PdNiIn<sub>2</sub>Bi (P3m1), (10-10) biaxial strain, ε = +0.75% / r²SCAN (remark: doubtful) / strain energy 0.409 meV atom⁻¹
AgCuBrI (P3m1) / PBEsol / orientationally averaged effective hole mass (harmonic average) 0.423 mₑ
ZrNiGe (Pnma), uniaxial strain ∥ [010]: +2% / MACE-MPA-0 (machine-learned potential) / atomic volume 15.9 Å^3/atom
Mg<sub>2</sub>Au<sub>3</sub>Ag<sub>4</sub> (C2/m), at 20 GPa / r²SCAN / density of states within about 0.2 eV of the Fermi energy 0.212 states/eV per atom
TaAlGe (Cmcm) / PBEsol / E<sub>form</sub> -0.24 eV atom⁻¹
PtAgSn<sub>6</sub> (R-3) / LDA (remark: doubtful: it includes the strain energy of another functional's geometry) / E<sub>form</sub> -0.11 eV atom⁻¹
Ni4In3Sn2Sb (P3m1), -3.6% biaxial strain in the (0001) plane, other dimensions held / r²SCAN-L / density of states within about 0.2 eV of the Fermi energy 0.350 states/eV per atom
Sc<sub>4</sub>Co<sub>2</sub>NiZn (R-3m), uniaxial strain ∥ [1-100]: +4.5% / MGGAC / density of states within about 0.2 eV of the Fermi energy 0.647 states/eV per atom
K<sub>2</sub>TiN<sub>2</sub> (P-3m1), (0001) biaxial strain, ε = -1.2% / HSE06 / atomic volume 18.1 Å^3/atom
NaSnBi (P6<sub>3</sub>mc) / WC / density of states within about 0.2 eV of the Fermi energy 0.135 states/eV per atom
CoCuInSb (P2/m) / LDA (remark: doubtful: it includes the strain energy of another functional's geometry) / E<sub>form</sub> 0.05 eV atom⁻¹
Ce<sub>2</sub>MnRuSi<sub>2</sub> (P-4m2) / PBEsol / density of states within about 0.2 eV of the Fermi energy 1.639 states/eV per atom
B4Al2PSb5 (P3m1) / PBEsol / E<sub>form</sub> 0.24 eV atom⁻¹
V3Mo4 (R-3) / PBEsol / atomic volume 14.2 Å^3/atom
Ti<sub>5</sub>Co<sub>2</sub> (C2/c), uniaxial strain ∥ [010]: +1% / PBEsol / atomic volume 14.8 Å^3/atom
Mn6Fe3Co2Ni (Cm), +0.5% biaxial strain in the (001) plane / r²SCAN / longest Ni bond length in the first coordination shell 2.474 Å / ε<sub>zz</sub> (z normal to the (001) plane) -0.409 %
Ba2SrCdTe4 (P2/m) / r²SCAN / orientationally averaged effective hole mass (harmonic average) 0.379 mₑ / Hill-averaged shear modulus G<sub>H</sub> 14.62 GPa / E<sub>VRH</sub> 38.44 GPa / Poisson's ratio (Hill) 0.315 / longitudinal sound speed in the polycrystalline material 3.186 km s⁻¹
open-framework silicon (Si24) (Cmcm) / SCC-DFTB (tight binding) / atomic volume 22.0 Å^3/atom; vs measured: Si (Fd-3m): volume 20.02 Å³/atom (300 K, diffraction)
C<sub>4</sub>F<sub>6</sub> (R-3m) / HSE06+D3 (remark: doubtful: two programs disagree under rVV10) / atomic volume 13.9 Å^3/atom
Al<sub>3</sub>In<sub>2</sub>N<sub>2</sub>Sb<sub>3</sub> (Cm) / HSE06 / theoretical bandgap 0.00 eV
palladium silicide (P-62m) / LAK / density of states within about 0.2 eV of the Fermi energy 0.202 states/eV per atom
Sr<sub>2</sub>GeS<sub>3</sub> (C2/c) / TASK / effective mass of electrons 0.79 mₑ
ordered LaTa<sub>0.5</sub>Nb<sub>0.5</sub>O<sub>4</sub> (C2), ε<sub>biax</sub> = +1.6% in the (100) plane, all other strains zero / PBEsol (remark: doubtful) / orientationally averaged effective hole mass (harmonic average) 1.923 mₑ
pyrochlore Y<sub>2</sub>V<sub>2</sub>O<sub>7</sub>, ε<sub>biax</sub> = +2.25% in the (111) plane, all other strains zero / r²SCAN / net magnetic moment μ 0.18 μ_B/atom